How well do first-principles methods describe CaMgSn (Pnma)?

Volume: calculated: LDA 25.21 Å³/atom; r2SCAN 26.93 Å³/atom; PBE 27.3 Å³/atom; PET-OMAD-S (machine-learned potential) 26.22 Å³/atom; r2SCAN+rVV10 26.64 Å³/atom; PBEsol 26.27 Å³/atom | lab: 26.68 Å³/atom (diffraction)